DFT results

Formula  Space group  System  measured  Theory  Result
ScNb2N2H  No. 164  -  -  r2SCAN  total magnetic moment per atom 0.00 μB per atom
WC-type vanadium(III) nitride  No. 187  -  VN (Fm-3m): plasma energy 8.04 eV (film, 295 K, Drude-Lorentz fit to published optical spectra)  PBEsol  phonon-limited resistivity along the most conductive direction at room temperature 18.56 micro-ohm cm; maximum-to-minimum directional resistivity ratio 1.05; Ziman resistivity ρe-ph at T = 77 K 0.54 micro-ohm cm; temperature coefficient of the phonon-limited resistivity at room temperature 0.580 % per K; Drude transport lifetime τtr at room temperature 82.8 fs; ħω_p (PBEsol) 1.77 eV
TaWSi4  No. 129  (001) slab  -  r2SCAN  work function Φ 4.28 eV
Cu5NiGa2S8  No. 111  -  -  r2SCAN  K0 86 GPa
GePo  No. 198  -  -  r²SCAN+rVV10  calculated bandgap 0.54 eV
Li2Mg2InGa3Al2Te8  P21  -  -  r²SCAN+rVV10  D_calc 4.41 g/cm3; cohesive energy per atom 3.22 eV/atom
Ag2HgSiTe4  No. 7  temperature: 600, bands: hse06, carriers: electrons, doping: 19  -  r²SCAN's bands fitted to HSE06's (with spin-orbit coupling)  bandgap of the input band structure (HSE06 with SOC) 0.92 eV
SrNb2Se4  No. 57  -  -  HSE06  total magnetic moment per atom 0.00 μB per atom